First-principles data

InGaS2Se [Cm]; HSE; average volume per atom: 25.5 A^3/atom
NaBiTi2O6 [C2/m]; r²SCAN; average volume per atom: 15.3 A^3/atom
ordered LaZnAl0.75In0.25 [Pm]; HISS; average volume per atom: 23.9 A^3/atom
LuAgS2 [I41md], at 3 GPa; r²SCAN; average volume per atom: 20.2 A^3/atom
NiSi [Pmmn]; GGA-PBEsol; average volume per atom: 11.3 A^3/atom; vs lab value: NiSi (Pnma): volume = 12.09 Å³/atom (diffraction)
Ir3Ni4 [C2/m]; r²SCAN; average volume per atom: 12.2 A^3/atom
Ba4CuAgIn2O8 [I4/mmm]; r²SCAN; average volume per atom: 19.1 A^3/atom
InYTe2 [P4/mmm]; SevenNet-0 (machine-learned potential); average volume per atom: 30.2 A^3/atom
Cs2NaRhF6 [Fm-3m]; HSE; average volume per atom: 17.0 A^3/atom
MgHg2Zn3Te6 [Pmm2], under an applied pressure of 4 GPa; PET-OMAD-S (machine-learned potential); average volume per atom: 28.7 A^3/atom
Pu2SOCl2 [P-4m2]; SevenNet-l3i5 (machine-learned potential); average volume per atom: 20.6 A^3/atom
RbKNaBi [P63mc]; PET-MAD-S 1.6 (machine-learned potential); average volume per atom: 42.0 A^3/atom
C6H10Cl4N4Pt [P-1]; r2SCAN+D3(BJ); average volume per atom: 12.3 A^3/atom; vs lab value: volume = 12.77 Å³/atom (293 K, diffraction)
ordered GaSb0.25As0.75 [P63mc]; LAK; average volume per atom: 25.5 A^3/atom
WRh2Al [P4/mmm]; PET-OMat-S (machine-learned potential); average volume per atom: 14.2 A^3/atom
PdCu3Au [Cm], under an applied pressure of 4 GPa; r²SCAN; average volume per atom: 13.2 A^3/atom